How well do first-principles methods describe type-a KCuF3?

### Lattice constant a
| source | value | notes |
|---|---|---|
| experiment | 5.855 Å | tetragonal perovskite, 295 K |
| experiment | 4.141 Å | tetragonal polytype, I4/mcm, perovskite subcell |
| experiment | 5.857 Å | - |
| PBEsol | 5.776 Å | calculated |
| vdW-DF2 | 5.993 Å | calculated |
| r2SCAN | 5.828 Å | calculated |
| PBE | 5.993 Å | calculated |
| PBE0 | 5.936 Å | calculated |
| PBE+D3 | 5.871 Å | calculated |
| vdW-DF3-opt2 | 5.801 Å | calculated |
| vdW-DF-cx | 5.688 Å | calculated |
| HSE06 | 5.943 Å | calculated |
| HSE06+D3 | 5.835 Å | calculated |
| BEEF-vdW | 6.103 Å | calculated |
| rVV10 | 5.849 Å | calculated |
| r2SCAN0 | 5.804 Å | calculated |
| revTPSS | 5.87 Å | calculated |

### Volume
| source | value | notes |
|---|---|---|
| experiment | 13.48 Å³/atom | diffraction |
| r2SCAN | 13.27 Å³/atom | calculated |
| optB88-vdW | 13.44 Å³/atom | calculated |
| HSE06 | 13.85 Å³/atom | calculated |
| vdW-DF2 | 14.45 Å³/atom | calculated |
| PBE0 | 13.81 Å³/atom | calculated |
| PBE | 14.22 Å³/atom | calculated |
| revPBE | 15.51 Å³/atom | calculated |
| r2SCANh | 13.27 Å³/atom | calculated |
| PBEsol | 13.07 Å³/atom | calculated |
| HSE06+D3 | 13.28 Å³/atom | calculated |
| BLYP | 14.76 Å³/atom | calculated |
| LDA | 12.04 Å³/atom | calculated |
| rev-vdW-DF2 | 13.44 Å³/atom | calculated |
| LAK | 13.39 Å³/atom | calculated |

### Lattice constant c
| source | value | notes |
|---|---|---|
| experiment | 7.822 Å | tetragonal distorted perovskite, 78 K |
| r2SCAN+D3 | 7.796 Å | calculated |
| optB88-vdW | 7.907 Å | calculated |
| BLYP | 7.968 Å | calculated |
| HSE06 | 7.841 Å | calculated |
| PBE | 7.918 Å | calculated |
| HSE06+D3 | 7.798 Å | calculated |
| PBEsol | 7.835 Å | calculated |
| MS2 | 7.82 Å | calculated |
| revPBE+D3 | 7.946 Å | calculated |
| vdW-DF3-opt2 | 7.883 Å | calculated |
| LAK | 7.873 Å | calculated |
| PBE0 | 7.837 Å | calculated |
| r2SCAN | 7.812 Å | calculated |
| r2SCAN+U | 7.854 Å | calculated |